YbPd3 (Pm-3m): calculated and measured properties

Volume
- expt.: 16.48 Å³/atom (diffraction)
- expt.: 16.41 Å³/atom (diffraction)
- expt.: 16.66 Å³/atom (diffraction)
- expt.: 16.44 Å³/atom (diffraction)
- calculated, r2SCAN meta-GGA: 16.92 Å³/atom
- calculated, HSE06 hybrid DFT: 17.51 Å³/atom
- calculated, OFR2: 15.96 Å³/atom
- calculated, DFT (PBEsol): 16.48 Å³/atom
- calculated, DFT-LDA: 15.31 Å³/atom
- calculated, PET-OMat-S (machine-learned potential): 17.09 Å³/atom